| compound | symmetry | system | experiment | theory | lattice parameter along the a axis [angstrom] | unit-cell edge length c [angstrom] | density [g/cm³] | mean nearest-neighbor separation [angstrom] | shortest O–X distance (X in the first shell) [angstrom] | longest O bond length in the first coordination shell [angstrom] |
|---|---|---|---|---|---|---|---|---|---|---|
| tetragonal BiY₂O₂ | I4/mmm, #139 | under an applied pressure of 5 GPa | BiY2O2 (I4/mmm) at ambient pressure: a = 3.873 Å (powder) | r2SCAN | 3.808 | 13.12 | 7.308 | 2.454 | 2.201 | 2.201 |